First-principles data

| crystal | space group | functional | result | experiment |
|---|---|---|---|---|
| AgAsK₂ | Cmcm, No. 63 | r²SCAN+rVV10 | atomic volume 29.0 Å³/atom | AgAsK2 (C2221): volume 29.86 Å³/atom (diffraction) |
| Ir₈W | I4/mmm, No. 139 | r2SCAN meta-GGA | electronic density of states at the Fermi level N(EF) 0.66 per eV per atom | - |